1. HfZr$_{5}$CN$_{5}$ (space group P3m1), O$_\text{N}$ (site 1 of 5), 1 out of 15: DFT-PBEsol unit cell dimension a 3.229 Å, cell parameter along the c axis 15.79 Å, mean distance between the dopant and its 6 nearest neighbours 2.349 Å, relative change in volume per atom 0.071 %
2. bcc Fe (space group Im-3m), (110) surface, 22.0 Å film: DFT-PBE calculated band gap 0.00 eV [experiment: bulk Fe (Im-3m): band gap 0 eV (a metal, no gap)]
3. zinc-blende aluminum arsenide: HSE06@PBE calculated band gap 2.09 eV [experiment: band gap 2.16 eV (cubic, indirect)]
4. Al$_{2}$NP (space group P3m1): HSEsol calculated band gap 0.18 eV
5. CdPbSSe(11-20) slab (space group R3m), film 8.1 angstroms in thickness: HSE06@PBE ionization energy 5.28 eV
6. TaSi2C3 (space group P3m1), (11-20) surface, 7.9 Å film: DFT-PBEsol surface energy γ 2.27 J/m²
7. ordered CoGe$_{0.5}$Si$_{0.5}$(001) slab (space group P2$_{1}$), film 4.5 angstroms in thickness: DFT-PBE (remark: doubtful: it includes the strain energy of another functional's geometry) surface energy γ 1.74 J/m²
8. VTa$_{2}$C$_{3}$ (space group Immm): DFT-PBEsol density of states within about 0.4 eV of the Fermi energy 0.458 states/eV per atom
9. mitrofanovite Pt$_{3}$Te$_{4}$(10-11) slab, film 6.9 angstroms in thickness: DFT-PBE surface energy γ 0.58 J/m²
10. ordered Ba$_{0.5}$Ca$_{0.5}$FCl (space group Imma): WC (remark: doubtful) hole eff. mass (directional harmonic avg.) 1.332 mₑ
11. ordered In$_{0.5}$Ga$_{0.5}$P(11-20) slab (space group P3m1), film 8.1 angstroms in thickness: DFT-PBEsol ionization energy 5.45 eV
12. ordered AlAs$_{0.25}$Sb$_{0.5}$P$_{0.25}$ (space group Pm): HSE06@PBE calculated largest E$_{g}$ near the Fermi energy 1.108 eV, calculated E$_{gap}$ (HOMO-LUMO) 1.108 eV